{"formula": "LaCeH6 (lanthanum cerium hydride)", "sg": "R-3m", "xc": "MACE-MPA-0 (machine-learned potential)", "lowest optical phonon at the zone centre (negative if imaginary) [cm⁻¹]": 84.24}
{"formula": "SnGe5N8", "sg": "R-3m", "case": "-2.4% biaxial strain in the (11-20) plane", "xc": "r²SCAN", "lattice constant a [Å]": 5.814, "lattice constant c [Å]": 14.24, "density [g/cm³]": 6.968, "mean distance to the nearest neighbour [Å]": 1.912, "shortest distance from Ge to its first shell of neighbours [Å]": 1.852, "longest distance from Ge to its first shell of neighbours [Å]": 2.027}
{"formula": "lithium indium telluride", "sg": "R-3m", "xc": "PBE+SOC", "remark": "doubtful", "density of states within about 0.4 eV of the Fermi level [states/eV per atom]": 0.263}
{"formula": "CaBi2O6 (calcium bismuth oxide)", "sg": "P42/mnm", "xc": "PBE", "volume [Å³/atom]": 14.8}
{"formula": "ScCu2InO4 (scandium copper indium oxide)", "sg": "P-3m1", "case": "-1.5% biaxial strain in the (0001) plane", "xc": "PBEsol", "volume [Å³/atom]": 12.7}
{"formula": "3R-silver indium oxide", "xc": "optB88-vdW", "volume [Å³/atom]": 15.4, "measured": "volume 14.63 Å³/atom (diffraction)"}
{"formula": "In2PN", "sg": "P-4m2", "xc": "PBE", "volume [Å³/atom]": 20.8}
{"formula": "BaSrZr2O6 (barium strontium zirconium oxide)", "sg": "Amm2", "case": "-1.5% biaxial strain in the (100) plane", "xc": "MACE-MPA-0 (machine-learned potential)", "energy relative to the unstrained cell [meV/atom]": 6.997, "mean in-plane stress, positive in tension [GPa]": -5.134}
{"formula": "ordered Hf0.25Ti0.75O2", "sg": "C222", "case": "-3% biaxial strain in the (001) plane, other dimensions held", "xc": "HSE06", "calculated band gap [eV]": 3.78}
{"formula": "Ga4PAs2Sb", "sg": "Pmm2", "xc": "PBE", "formation energy [eV/atom]": -0.29}
{"formula": "Pb2SnHf3O9 (lead tin hafnium oxide)", "sg": "P4/mmm", "xc": "PW91", "calculated smallest direct gap [eV]": 2.180}
{"formula": "CdCu2O3 (cadmium copper oxide)", "sg": "P3m1", "case": "-1.6% biaxial strain in the (0001) plane", "xc": "PBEsol", "density of states within about 0.4 eV of the Fermi level [states/eV per atom]": 0.773, "spin polarisation near the Fermi level [%]": -5.64, "largest spin moment on one atom [μB]": 0.130, "energy relative to the unstrained cell [meV/atom]": 3.634, "mean in-plane stress, positive in tension [GPa]": -2.638}
{"formula": "Na4PtO4 (sodium platinum oxide)", "sg": "I4/m", "xc": "PBEsol", "calculated band gap [eV]": 0.00}
{"formula": "Sr2CrV2O9", "sg": "Cc", "xc": "PBE+U", "largest spin moment on one atom [μB]": 1.050}
{"formula": "Cs2AgSbI6", "sg": "P4/mmm", "xc": "MACE-MPA-0 (machine-learned potential)", "elastic constant C44 [GPa]": 5.42, "Poisson's ratio (Hill average)": 0.289, "longitudinal speed of sound in a polycrystal [km/s]": 2.323, "transverse speed of sound in a polycrystal [km/s]": 1.265, "elastic Debye temperature [K]": 117.4}
{"formula": "tungsten disulphide", "sg": "P63/mmc", "case": "+2% uniaxial strain along [11-20]", "xc": "LDA", "volume [Å³/atom]": 17.3, "measured": "unstrained WS2 (P63/mmc): volume 17.68 Å³/atom (diffraction)"}
{"formula": "marcasite-type cobalt diantimonide", "case": "+2% uniaxial strain along [010]", "xc": "PBEsol", "density of states within about 0.2 eV of the Fermi level [states/eV per atom]": 0.314, "energy relative to the unstrained cell [meV/atom]": 5.570, "uniaxial stress, positive in tension [GPa]": 4.528}
{"formula": "Cs2HgS2 (cesium mercury sulfide)", "sg": "Pbam", "xc": "PBEsol", "density [g/cm³]": 4.872, "mean distance to the nearest neighbour [Å]": 2.809, "lattice constant a [Å]": 7.916, "lattice constant b [Å]": 10.10, "lattice constant c [Å]": 4.524, "mean distance from the S site to its first shell of neighbours [Å]": 2.311}
{"formula": "ordered Sn0.4375Ge0.125Si0.4375", "sg": "P3m1", "case": "at 4 GPa", "xc": "r²SCAN", "density of states within about 0.4 eV of the Fermi level [states/eV per atom]": 0.132}
{"formula": "CdZn5SeTe5", "sg": "P3m1", "case": "+0.8% biaxial strain in the (11-20) plane", "xc": "PBEsol", "volume [Å³/atom]": 28.2}
{"formula": "MoAg", "sg": "Cmmm", "case": "+2.4% uniaxial strain along [100]", "xc": "MACE-MPA-0 (machine-learned potential)", "remark": "without LO-TO splitting", "highest zone-center phonon [cm-1]": 175}
{"formula": "orthorhombic palladium monosilicide", "case": "+3% biaxial strain in the (010) plane", "xc": "PET-OMat-S (machine-learned potential)", "volume [Å³/atom]": 15.1, "measured": "unstrained PdSi (Pnma): volume 14.65 Å³/atom (diffraction)"}
{"formula": "NaSr2OsS6 (sodium strontium osmium sulfide)", "sg": "Fm-3m", "xc": "LDA", "density of states within about 0.2 eV of the Fermi level [states/eV per atom]": 0.881}
{"formula": "CuScF4 (copper scandium fluoride)", "sg": "R-3m", "xc": "SevenNet-0 (machine-learned potential)", "volume [Å³/atom]": 12.5}
{"formula": "PtCoNi6", "sg": "P4/mmm", "xc": "WC", "magnetic moment [μB/atom]": 0.72}
{"formula": "La2NiSnO6", "sg": "P21/c", "case": "spins alternating (001) planes", "xc": "PBE0", "calculated band gap [eV]": 5.22}
{"formula": "Mg2Cd2Se3Te", "sg": "P3m1", "xc": "PBE", "volume [Å³/atom]": 30.1}
{"formula": "face-centered cubic titanium", "xc": "r²SCAN", "density of states within about 0.2 eV of the Fermi level [states/eV per atom]": 1.574, "mean Fermi velocity [10⁵ m/s]": 3.479, "shear modulus (Hill average) [GPa]": 39.58, "Young's modulus (Hill average) [GPa]": 106.4, "elastic constant C11 [GPa]": 137.5, "elastic constant C12 [GPa]": 102.0, "measured": "Ti (P63/mmc): shear modulus 45 GPa (298 K, annealed); Ti (α, hcp, P63/mmc): Young's modulus 116 GPa (annealed)"}
{"formula": "Ni4AgCuSn2", "sg": "R-3m", "case": "-1.5% biaxial strain in the (10-10) plane", "xc": "PBE", "lattice constant a [Å]": 4.361, "lattice constant c [Å]": 20.89, "density [g/cm³]": 9.514, "mean distance to the nearest neighbour [Å]": 2.550, "shortest distance from Sn to its first shell of neighbours [Å]": 2.548, "longest distance from Sn to its first shell of neighbours [Å]": 3.172}
{"formula": "ordered Ta0.5Nb0.5C", "sg": "R-3m", "xc": "TPSS", "density of states within about 0.2 eV of the Fermi level [states/eV per atom]": 0.345, "mean Fermi velocity [10⁵ m/s]": 7.421}
{"formula": "alpha-zirconium", "sg": "P63/mmc", "case": "+3% biaxial strain in the (10-10) plane", "xc": "PW91+SOC", "remark": "doubtful", "mean Fermi velocity [10⁵ m/s]": 2.817}
{"formula": "WNb3S7Se", "sg": "P3m1", "case": "+1% biaxial strain in the (0001) plane", "xc": "PBE+D3(BJ)", "remark": "doubtful", "density of states within about 0.4 eV of the Fermi level [states/eV per atom]": 0.533}